Computed values

Task: estimate the PBE+D3(BJ) result for TaVS2Se2 in P3m1 (on the lattice of TaMoS2Se2).
Answer: density of states within about 0.2 eV of the Fermi level 0.608 states/eV per atom, spin polarisation near the Fermi level -19.08 % and largest spin moment on one atom 0.802 μB

Q: What does SCAN give for CoMo in R-3m (remark: not the ground state)?
A: The density of states within about 0.2 eV of the Fermi level is 0.762 states/eV per atom, the mean Fermi velocity is 5.329 10⁵ m/s, the spin polarisation near the Fermi level is 1.26 % and the largest spin moment on one atom is 1.605 μB.

Task: estimate the DFT-PBEsol result for CMoNTi in P3m1 (biaxially strained by -3.6% in the (10-10) plane, cell otherwise fixed).
Answer: density of states within about 0.2 eV of the Fermi level 0.339 states/eV per atom, energy relative to the unstrained cell 71.66 meV/atom and mean in-plane stress, positive in tension -34.21 GPa

Task: estimate the optB86b-vdW result for S<sub>4</sub>VW in Cm.
Answer: density of states within about 0.2 eV of the Fermi level 0.483 states/eV per atom

Q: What does DFT (LDA) give for MoN<sub>2</sub>V in P-3m1?
A: The density of states within about 0.2 eV of the Fermi level is 0.468 states/eV per atom and the mean Fermi velocity is 4.975 10⁵ m/s.

Q: What does revPBE give for AlGaNSb in Pmm2?
A: The density of states within about 0.2 eV of the Fermi level is 0.313 states/eV per atom and the mean Fermi velocity is 7.515 10⁵ m/s.

Q: What does SCAN give for lanthanum aluminum germanide (LaAlGe) in I4<sub>1</sub>md (+1.5% strain applied along the [110] axis)?
A: The density of states within about 0.2 eV of the Fermi level is 0.219 states/eV per atom.

Q: What does DFT (LDA) give for TiNiSi4 in F222?
A: The density of states within about 0.2 eV of the Fermi level is 0.604 states/eV per atom.

Task: estimate the DFT (LDA) result for CoO<sub>6</sub>Sr<sub>2</sub>V in P4/mmm (at 8 GPa).
Answer: density of states within about 0.2 eV of the Fermi level 0.423 states/eV per atom and spin polarisation near the Fermi level -65.06 %

Q: What does DFT-PBEsol give for AgBa3N in P63/mmc (remark: doubtful)?
A: The density of states within about 0.2 eV of the Fermi level is 0.808 states/eV per atom.

Task: estimate the DFT (r2SCAN) result for copper antimony diselenide (CuSbSe<sub>2</sub>) in P3m1.
Answer: density of states within about 0.2 eV of the Fermi level 0.468 states/eV per atom and mean Fermi velocity 4.051 10⁵ m/s

In the lab, Co (Fm-3m) shows a Young's modulus of 199.7 GPa (β (fcc), 298 K) and a C11 of 225 GPa (298 K). In the lab, Co (hcp (A3), P63/mmc) shows a shear modulus of 79.92 GPa.
Task: estimate the DFT-PBEsol result for face-centered cubic cobalt.
Answer: density of states within about 0.2 eV of the Fermi level 1.135 states/eV per atom, mean Fermi velocity 3.793 10⁵ m/s, spin polarisation near the Fermi level -73.37 %, shear modulus (Hill average) 119.1 GPa, Young's modulus (Hill average) 307.7 GPa and elastic constant C11 341.9 GPa

Task: estimate the DFT-PBEsol result for Co<sub>4</sub>Fe<sub>5</sub>Ni in R-3m (+0.75% (0001) biaxial strain) (remark: doubtful: the average over energy may be far from the value at the Fermi level itself, and can even change the other way).
Answer: density of states within about 0.2 eV of the Fermi level 1.020 states/eV per atom and spin polarisation near the Fermi level -71.07 %

Task: estimate the DFT (r2SCAN) result for PdRuSi<sub>2</sub> in Pmc2<sub>1</sub> (remark: doubtful).
Answer: density of states within about 0.2 eV of the Fermi level 0.127 states/eV per atom

Task: estimate the revTPSS result for Hg<sub>7</sub>Mo in Fm-3m (remark: doubtful).
Answer: density of states within about 0.2 eV of the Fermi level 0.266 states/eV per atom

Q: What does PBEsol+SOC give for alpha-hafnium?
A: The density of states within about 0.2 eV of the Fermi level is 0.809 states/eV per atom.